Calculated properties

cubic InAg₂Ca (space group Fm-3m), 4.5 GPa by PBEsol => theoretical band gap Eg 0.00 eV
monoclinic Pb₃Sr₂BaSe₆ (space group C2/m) by PBEsol => CBM effective mass 0.21 m₀
monoclinic Ge₂PN₃ (space group P2₁) by PBEsol => heat of formation 0.24 eV per atom
rhombohedral ZnHg₂MgSe₄ (space group R3m), +2.4% [0001] uniaxial strain, lateral dimensions fixed by PBEsol (remark: without LO-TO splitting) => ω_max(Γ) 277 cm⁻¹
cubic Ni₇Mn (space group Fm-3m), -0.75% equibiaxial strain in (001) by PBEsol+DMFT => largest long-lived d-shell local moment in the paramagnetic state 3.558 Bohr magnetons, largest instantaneous d-shell moment m_inst 3.712 Bohr magnetons
orthorhombic SnNi₄Y (space group Cmmm) by mBEEF => V/N 14.9 Å3/atom
monoclinic YLaRbKTe₄ (space group P2/m) by r²SCAN+D3(BJ)-ATM => ε∞ (isotropic average) 5.682, static refractive index n(0) averaged over directions 2.384
tetragonal CuRu₂Nb (space group P4/mmm) by PET-OMat-S (machine-learned potential) => Voigt–Reuss–Hill shear modulus 102.3 GPa, polycrystalline Young's modulus (Hill) 265.2 GPa, elastic stiffness coefficient c11 311.8 GPa, elastic stiffness coefficient c12 137.9 GPa, elastic stiffness coefficient c13 190.0 GPa, elastic stiffness coefficient c33 294.8 GPa
rhombohedral Pd₃CdMgSi (space group R3m), +1.6% [1-100] uniaxial strain, lateral dimensions fixed by r2SCAN (remark: without LO-TO splitting) => ω_max(Γ) 339 cm⁻¹
beta-cristobalite-type GeO₂ (space group I-42d), +3% equibiaxial strain in (001) by evGW@r²SCAN => theoretical band gap Eg 7.86 eV [experiment: unstrained GeO2 (rutile, P42/mnm): band gap 4.68 eV]
rhombohedral GaW₂C (space group R3m) by r2SCAN => wavenumber of the lowest-lying optical phonon at the Brillouin zone centre (negative if imaginary) 88.21 cm⁻¹
orthorhombic Au₄CaBaSi₄ (space group Cmmm) by HSE06 => V/N 20.1 Å3/atom
tetragonal Al₂CuAgS₄ (space group I-42m) by AM05+U => theoretical band gap Eg 1.62 eV
monoclinic W₂NbVC₂ (space group Pm) by LDA (remark: doubtful: it includes the strain energy of another functional's geometry) => heat of formation -0.33 eV per atom
trigonal AlGaInP₃ (space group P3m1), +0.5% equibiaxial strain in (0001) by PET-OMAD-S (machine-learned potential) => strain energy per atom 0.507 meV/atom, average in-plane stress (tensile positive) 0.750 GPa
Lu2Si2O7 (space group Fd-3m) by HSE06 => theoretical minimum direct band gap 7.203 eV [experiment: Lu2Si2O7 (C2/m): optical gap 7.15 eV (10 K, exciton peak in synchrotron VUV luminescence excitation)]